1. MoCo5 (Cmmm), on the lattice of FeCo5: DFT (PBEsol) density of states within about 0.2 eV of the Fermi energy 1.351 states/eV per atom, spin polarization near the Fermi level -13.72 %, modulus of rigidity (Hill average) 143.3 GPa, Young's modulus E in the Hill approximation 364.4 GPa, maximum local spin moment 0.984 μ_B, Voigt-Reuss-Hill Poisson ratio ν_VRH 0.271
2. ZnSnCl6 (R-3): r2SCAN meta-GGA modulus of rigidity (Hill average) 19.19 GPa, Young's modulus E in the Hill approximation 48.19 GPa, second-order elastic constant C11 51.35 GPa, second-order elastic constant C12 14.78 GPa, second-order elastic constant C13 23.97 GPa
3. HfTiZr4In4 (P4/m): PET-OMat-S (machine-learned potential) incompressibility 94 GPa
4. Zr4Pd4In2BiSb (I-4), biaxially strained by +1% in the (001) plane: r2SCAN meta-GGA theoretical bandgap energy 0.48 eV
5. CaNiCl6 (R-3): PET-OMAD-S (machine-learned potential) lowest optical phonon frequency at Γ (imaginary shown as negative) 85.52 cm-1
6. SiC (P63/mmc): r2SCAN+rVV10 mean atomic volume 14.8 Å3/atom; vs measured: SiC (R3m): volume = 10.36 Å³/atom (diffraction)
7. PtZn8 (I4/mmm): SOGGA11 density of states within about 0.2 eV of the Fermi energy 0.303 states/eV per atom
8. In3GaP3Sb (Cm): DFT (PBEsol) θ_D from the mean sound velocity 273.8 K
9. HfZrPtS6 (Cm): HSE06 hybrid DFT theoretical minimum direct band gap 1.924 eV
10. Ti7InN2 (Fm-3m): rMS-RPBEl mean atomic volume 14.7 Å3/atom
11. Cs2U2O7 (C2/m), biaxially strained by +2.25% in the (001) plane: PET-OMat-S (machine-learned potential) mean atomic volume 21.1 Å3/atom
12. Ti2FeIr2PdZnGa (I212121), uniaxial strain ε = +2.4% along [100]: DFT (PBEsol) mean atomic volume 13.6 Å3/atom
13. InGa2BP4 (R3m): DFT (PBEsol) (remark: doubtful: the gap is so narrow that the bands may be crossed or inverted) theoretical bandgap energy 0.10 eV
14. InAl2GaAs2P2 (Cm): B3LYP theoretical minimum direct band gap 2.037 eV, median photon energy of the optical transitions 5.507 eV
15. K2AlGaSe4 (P1): r2SCAN-L theoretical bandgap energy 2.83 eV
16. Al3N2As (Cmc21), biaxially strained by +1.5% in the (001) plane: r2SCAN meta-GGA CBM effective mass 0.34 mₑ